Computed values

r2SCAN predicts that spinel cadmium gallate has a modulus of rigidity of 59 GPa and a Young modulus of 159 GPa.
r2SCAN gives Pt4HgTe3 [P-3m1, trigonal] a modulus of rigidity of 20 GPa and a Young modulus of 52 GPa.
r2SCAN predicts that Ga12O17 [C2/m] has a modulus of rigidity of 58 GPa and a Young modulus of 149 GPa.
r2SCAN gives titania [C2/m, monoclinic] a modulus of rigidity of 63 GPa and a Young modulus of 171 GPa. In experiments on TiO2 (phase not stated), the shear modulus is 111 GPa. In experiments on TiO2 (tetragonal), the Young's modulus is 283 GPa.
r2SCAN gives BiAl2Sb [P-4m2, tetragonal] a modulus of rigidity of 29 GPa and a Young modulus of 73 GPa.
r2SCAN gives TiMg4Ge3O12 [R-3, rhombohedral] a modulus of rigidity of 102 GPa and a Young modulus of 258 GPa.
r2SCAN gives Sr2Ni2GeP [Aem2] a modulus of rigidity of 33 GPa and a Young modulus of 86 GPa.
r2SCAN+rVV10 gives ZnCd4O5 [I4/m, tetragonal] a modulus of rigidity of 58 GPa and a Young modulus of 154 GPa.
r2SCAN+U gives spinel tricobalt tetraoxide a modulus of rigidity of 89 GPa and a Young modulus of 235 GPa. Experimentally, it has a shear modulus of 83.7 GPa (polycrystal, 295 K, resonant ultrasound spectroscopy) and a Young's modulus of 219 GPa (polycrystal, 295 K, resonant ultrasound spectroscopy).
r2SCAN+rVV10 gives Sn2SbTe [R-3m, rhombohedral] a modulus of rigidity of 19 GPa and a Young modulus of 50 GPa.
r2SCAN gives Be3Ir5Si2 [R-3m, rhombohedral] a modulus of rigidity of 148 GPa and a Young modulus of 379 GPa.
r2SCAN predicts that KScC2O6 [R-3, rhombohedral] has a modulus of rigidity of 26 GPa and a Young modulus of 67 GPa.